Simulation summary

Calculations on a 2D sheet of Mg$_{2}$SeI$_{2}$ in R$\bar{3}$m (2 layers) with HSE06+D3 yield a computed E$_{g}$ of 3.51 eV.
Calculations on CsRbMgCrH6 in P3m1 with SCAN+rVV10 yield an electron effective mass of 1.61 m₀.
Calculations on the (110) surface of NbVMo2 in Fm-3m (4.4 Å film) with PBEsol yield a density of states N(E) averaged over approximately E$_{F}$ ± 0.2 eV of 1.129 states/eV per atom.
With r²SCAN, we obtain for the (100) surface plane of MgCoGe in P4/nmm (9.6 Å film) a work function φ of 4.32 eV.
Calculations on the (001) surface plane of Cu$_{8}$Sn in I4/mmm (3.7 Å film) with HSE06 yield a computed E$_{g}$ of 0.00 eV.
With LDA, we obtain for NbPd$_{14}$Ag in P4/mmm a density of states N(E) averaged over approximately E$_{F}$ ± 0.4 eV of 1.143 states/eV per atom.
Calculations on Re substituting for Ta in ZnTa2O6 in P42/mnm (1 in 8) with r²SCAN yield a net spin magnetisation per cell of 2 μB.
With r²SCAN, we obtain for Ga substituting for In in AgInPtO4 in Imma (1 in 4) an a-axis length of 6.301 Å, a b lattice parameter of 6.421 Å, a unit cell dimension c of 9.092 Å, a mean dopant-site bond length (CN = 6) of 2.010 Å and a relative variation of the volume per atom of -2.725 %.
Calculations on LiMnPO4 in Cmcm with DD-RSH-CAM (remark: not the ground state) yield a computed max. energy gap near E$_{F}$ of 7.237 eV, a computed occupied-unoccupied gap of 7.237 eV and a largest local magnetic moment (spin contribution) of 4.507 μB. In experiments on LiMnPO4 (Pnma), the ordered moment is 4.29 μB (for Mn).
With HSE06, we obtain for CaSbF6 in R-3 (remark: doubtful: it includes the strain energy of another functional's geometry) an E$_{f}$ of -2.86 eV atom⁻¹.
With r²SCAN+SOC, we obtain for the (0001) surface plane of Cs$_{2}$TaBr$_{6}$ in P$\bar{3}$m1 (12.5 Å film) a surface formation energy of 0.05 J/m2.
With r²SCAN+rVV10, we obtain for the (010) surface plane of Rb$_{2}$HOBr in P2$_{1}$/m (4.4 Å film) an ionisation energy of 4.90 eV.
With r²SCAN, we obtain for the (010) surface plane of Ba$_{2}$RuO$_{2}$Se$_{2}$ in C2/m (8.0 Å film) a net magnetic moment μ of 0.29 Bohr magnetons per atom.
Calculations on a neutral W-on-Ti antisite in Ti2WCu in P4/mmm (32-atom cell, from the pure elements) with HSE06 (remark: doubtful: it includes the strain energy of another functional's geometry) yield a formation enthalpy of 0.53 eV.
Calculations on CdPtSi in Pnma with WC yield a density of states N(E) averaged over approximately E$_{F}$ ± 0.4 eV of 0.318 states/eV per atom.
With r²SCAN, we obtain for the (11$\bar{2}$0) surface plane of ZnInAsSe in R3m (16.7 Å film) an ionisation energy of 5.36 eV.